cubic CoPt (space group Pm$\bar{3}$m) / SCAN / density of states within about 0.2 eV of the Fermi level: 0.709 states/eV per atom / mean Fermi velocity: 4.931 10⁵ m/s / spin polarisation near the Fermi level: -75.70 % / largest spin moment on one atom: 2.159 μB [lab value: CoPt (P4/mmm): ordered moment 1.7 μB (for Co, on a powder)]
Hg$_3$Ga$_3$Se$_2$STe$_3$, two-dimensional crystal, using the In$_3$Ga$_3$Se$_2$STe$_3$ cell parameters / DFT-PBE / density of states within about 0.2 eV of the Fermi level: 0.782 states/eV per atom
Ti2TaCu3 (space group P3m1) / DFT-PBE / density of states within about 0.2 eV of the Fermi level: 1.014 states/eV per atom
HfVSe2Te2, sheet, on the lattice of HfTaSe2Te2 / DFT-PBE / density of states within about 0.2 eV of the Fermi level: 0.491 states/eV per atom / spin polarisation near the Fermi level: 68.51 % / largest spin moment on one atom: 1.370 μB
hexagonal ordered TiSi$_{0.5}$Ge$_{0.5}$ (space group P$\bar{6}$m2), (11$\bar{2}$0) in-plane biaxial strain of +2%, no out-of-plane cell relaxation / DFT (LDA) (remark: doubtful) / density of states within about 0.2 eV of the Fermi level: 0.542 states/eV per atom
fluorite-type NbH$_2$ (space group Fm$\bar{3}$m) / WC / density of states within about 0.2 eV of the Fermi level: 0.323 states/eV per atom / mean Fermi velocity: 5.539 10⁵ m/s / shear modulus (Hill average): 85.26 GPa / Young's modulus (Hill average): 223.1 GPa / elastic constant C11: 293.7 GPa / elastic constant C12: 143.8 GPa
TiCoZn2 (space group Fm-3m), on the lattice of TiPdZn2 / PW91 / density of states within about 0.2 eV of the Fermi level: 0.632 states/eV per atom / mean Fermi velocity: 3.206 10⁵ m/s / largest spin moment on one atom: 0.000 μB
monoclinic Pt$_3$PdGe$_2$Si$_2$ (space group Pm) / revTPSS / density of states within about 0.2 eV of the Fermi level: 0.263 states/eV per atom
rhombohedral BiFeO$_3$ (space group R3m) / DFT-PBE (remark: not the ground state) / density of states within about 0.2 eV of the Fermi level: 0.566 states/eV per atom / largest spin moment on one atom: 3.131 μB [lab value: BiFeO3 (rhombohedrally distorted perovskite, R3c): ordered moment 4.11 μB (single crystal, for Fe)]
cubic SmTe (space group Fm$\bar{3}$m) / DFT (LDA) / density of states within about 0.2 eV of the Fermi level: 5.014 states/eV per atom / mean Fermi velocity: 0.451 10⁵ m/s / spin polarisation near the Fermi level: 96.59 % / largest spin moment on one atom: 5.541 μB
monoclinic ordered Hf$_{0.5}$Zr$_{0.5}$N (space group C2/m) / DFT-r2SCAN / density of states within about 0.2 eV of the Fermi level: 0.305 states/eV per atom
Sc6MgCdC2 (space group Fm-3m), +1.5% biaxial strain in the (001) plane / optB88-vdW / density of states within about 0.2 eV of the Fermi level: 1.282 states/eV per atom
hexagonal Ti (space group P6/mmm), at 8 GPa / DFT-PBE (remark: doubtful: the average over energy may be far from the value at the Fermi level itself, and can even change the other way) / density of states within about 0.2 eV of the Fermi level: 0.941 states/eV per atom
monoclinic ordered Ba$_{0.5}$Ca$_{0.5}$Cd$_2$Sb$_2$ (space group P2/m) / DFT-PBE (remark: doubtful) / density of states within about 0.2 eV of the Fermi level: 0.029 states/eV per atom
cubic Ir$_3$Al (space group Pm$\bar{3}$m), using the Ir$_3$In cell parameters / rev-vdW-DF2 / density of states within about 0.2 eV of the Fermi level: 1.178 states/eV per atom / mean Fermi velocity: 2.980 10⁵ m/s
hexagonal SnSTe (space group P6$_3$mc), using the WSTe cell parameters / r²SCAN+D3(BJ) / density of states within about 0.2 eV of the Fermi level: 0.548 states/eV per atom